Simulation summary

We ran PBEsol on InB4N5 in Imm2 (at 1.5 GPa) (remark: without LO-TO splitting) and found that its highest-frequency Γ mode without LO–TO splitting is 1119 cm^-1.

We ran r2SCAN on cubic Rb₂LiGaF₆ in No. 225 (remark: without LO-TO splitting) and found that its highest-frequency Γ mode without LO–TO splitting is 508 cm^-1.

When Rb2CaMgSb2 in P-4m2 is calculated with PET-OMat-S (machine-learned potential) (remark: without LO-TO splitting), the highest-frequency Γ mode without LO–TO splitting is 211 cm^-1.

When orthorhombic Cs₂CdTe₂ in No. 72 (in the unit cell of Fr₂CdTe₂) is calculated with r2SCAN (remark: without LO-TO splitting), the highest-frequency Γ mode without LO–TO splitting is 146 cm^-1.

When triclinic C₂ClNO in No. 2 (under an applied pressure of 3 GPa) is calculated with PET-OMAD-S+D3(BJ) (machine-learned potential) (remark: without LO-TO splitting), the highest-frequency Γ mode without LO–TO splitting is 2266 cm^-1.

When tetragonal GeSi₉ in No. 82 is calculated with GFN1-xTB (tight binding) (remark: without LO-TO splitting), the highest-frequency Γ mode without LO–TO splitting is 441 cm^-1.

When orthorhombic Ca₃SnSe₄ in No. 65 is calculated with PBEsol (remark: without LO-TO splitting), the highest-frequency Γ mode without LO–TO splitting is 233 cm^-1.

We ran PBEsol on tetragonal Fe₂IrZn in No. 123 (remark: without LO-TO splitting) and found that its highest-frequency Γ mode without LO–TO splitting is 265 cm^-1.

We ran r2SCAN on tetragonal Al₂PSb in No. 122 (remark: without LO-TO splitting) and found that its highest-frequency Γ mode without LO–TO splitting is 417 cm^-1.

We ran r2SCAN on trigonal AlSiCN in No. 156 (biaxially strained by +1.5% in the (112̄0) plane) (remark: without LO-TO splitting) and found that its highest-frequency Γ mode without LO–TO splitting is 788 cm^-1.

We ran MACE-MPA-0 (machine-learned potential) on tetragonal LuScNb₂O₈ in No. 119 (remark: without LO-TO splitting) and found that its highest-frequency Γ mode without LO–TO splitting is 895 cm^-1.

When tetragonal BaScSiF in No. 129 (biaxially strained by +0.75% in the (100) plane) is calculated with PBEsol (remark: without LO-TO splitting), the highest-frequency Γ mode without LO–TO splitting is 309 cm^-1.

When orthorhombic NaIn₂I₃ in No. 71 is calculated with PBEsol (remark: without LO-TO splitting), the highest-frequency Γ mode without LO–TO splitting is 129 cm^-1.

When orthorhombic ScNbO₄ in No. 36 (biaxially strained by +0.8% in the (001) plane) is calculated with HSEsol (remark: without LO-TO splitting), the highest-frequency Γ mode without LO–TO splitting is 985 cm^-1.

When tetragonal ZrTiSi in No. 139 (biaxially strained by +1.2% in the (001) plane) is calculated with HSE06 (remark: without LO-TO splitting), the highest-frequency Γ mode without LO–TO splitting is 340 cm^-1.

We ran SevenNet-l3i5 (machine-learned potential) on rhombohedral Ga₃Al₂N₂P₃ in No. 160 (remark: without LO-TO splitting) and found that its highest-frequency Γ mode without LO–TO splitting is 602 cm^-1.

We ran PBEsol on HgYOSe in C2 (on the lattice of HgBiOSe) (remark: without LO-TO splitting) and found that its highest-frequency Γ mode without LO–TO splitting is 503 cm^-1.

When tetragonal MgSc₂Ir in No. 123 is calculated with HSE06 (remark: without LO-TO splitting), the highest-frequency Γ mode without LO–TO splitting is 283 cm^-1.

We ran PBEsol on orthorhombic La₂S₂Se in No. 71 (remark: without LO-TO splitting) and found that its highest-frequency Γ mode without LO–TO splitting is 262 cm^-1.

We ran r2SCAN on tetragonal Ag₂Pd₂SnSb in No. 99 (remark: without LO-TO splitting) and found that its highest-frequency Γ mode without LO–TO splitting is 161 cm^-1.

When rhombohedral CsKBr₂ in No. 166 (under an applied pressure of 1 GPa) is calculated with PBEsol (remark: without LO-TO splitting), the highest-frequency Γ mode without LO–TO splitting is 129 cm^-1.

We ran PBEsol on Cd4SSe2Te in C2/m (remark: without LO-TO splitting) and found that its highest-frequency Γ mode without LO–TO splitting is 195 cm^-1.

We ran PBEsol on NiWO4 in P2/c (+1.5% biaxial strain in the (100) plane) (remark: not the ground state; without LO-TO splitting) and found that its highest-frequency Γ mode without LO–TO splitting is 823 cm^-1. Measurements on unstrained NiWO4 (monoclinic wolframite, P2/c) find a highest zone-centre phonon of 892 cm⁻¹ (single crystal, 300 K, polarized Raman scattering).

We ran HSE06 on ZrTiNi in P4/nmm (remark: without LO-TO splitting) and found that its highest-frequency Γ mode without LO–TO splitting is 312 cm^-1.